{"formula": "rhombohedral NaSbSeTe", "sg": "No. 160", "xc": "B3PW91", "theoretical band gap E_g [eV]": 1.73}
{"formula": "rhombohedral ScInGaCrO₆", "sg": "No. 146", "xc": "r²SCAN", "theoretical band gap E_g [eV]": 2.33}
{"formula": "rhombohedral ordered Sr₀.₅Ca₀.₅O", "sg": "No. 166", "case": "+2% equibiaxial strain in (0001), other strain components zero", "xc": "HSE06", "theoretical band gap E_g [eV]": 4.91}
{"formula": "hexagonal Pd₂Cd", "sg": "No. 194", "xc": "HSE06", "theoretical band gap E_g [eV]": 0.00}
{"formula": "TaNbTe4", "sg": "R3m", "xc": "HSE06+D3(BJ)", "theoretical band gap E_g [eV]": 0.00}
{"formula": "orthorhombic Pb₃Se₄", "sg": "No. 55", "xc": "B3PW91", "theoretical band gap E_g [eV]": 0.48}
{"formula": "trigonal Cs₆OSe₂", "sg": "No. 164", "xc": "HSE06", "theoretical band gap E_g [eV]": 2.74}
{"formula": "tetragonal BaAu₂AlSn", "sg": "No. 129", "case": "P = 1 GPa", "xc": "PBEsol", "theoretical band gap E_g [eV]": 0.00}
{"formula": "monoclinic In₂Ga₄SeS₅", "sg": "No. 8", "xc": "GW (G0W0@r2SCAN)", "theoretical band gap E_g [eV]": 2.28}
{"formula": "CaRuC", "sg": "P4/nmm", "xc": "HSE06", "theoretical band gap E_g [eV]": 0.00}
{"formula": "orthorhombic ordered AgGe₀.₅Si₀.₅Te₂", "sg": "No. 42", "case": "uniaxially strained by +1% along [001]", "xc": "mBEEF", "theoretical band gap E_g [eV]": 0.27}
{"formula": "rhombohedral Bi₃SbSeTe₅", "sg": "No. 160", "xc": "B1WC", "theoretical band gap E_g [eV]": 0.91}
{"formula": "rhombohedral Cd₇Se₃Te₄", "sg": "No. 160", "case": "sheared by +2.4% between the [1-100] and [0001] axes", "xc": "r²SCAN", "theoretical band gap E_g [eV]": 0.59}
{"formula": "tetragonal Sr₂Pd₄As₃Pb", "sg": "No. 115", "xc": "HSE06", "theoretical band gap E_g [eV]": 0.00}
{"formula": "Ba3SiN3", "sg": "R-3", "xc": "PBEsol0", "theoretical band gap E_g [eV]": 1.04}
{"formula": "monoclinic Ca₃V₂O₈", "sg": "No. 12", "experiment": "Ca3V2O8 (R3c): band gap 3.55 eV (powder, UV-vis diffuse reflectance)", "xc": "HLE16", "theoretical band gap E_g [eV]": 3.31}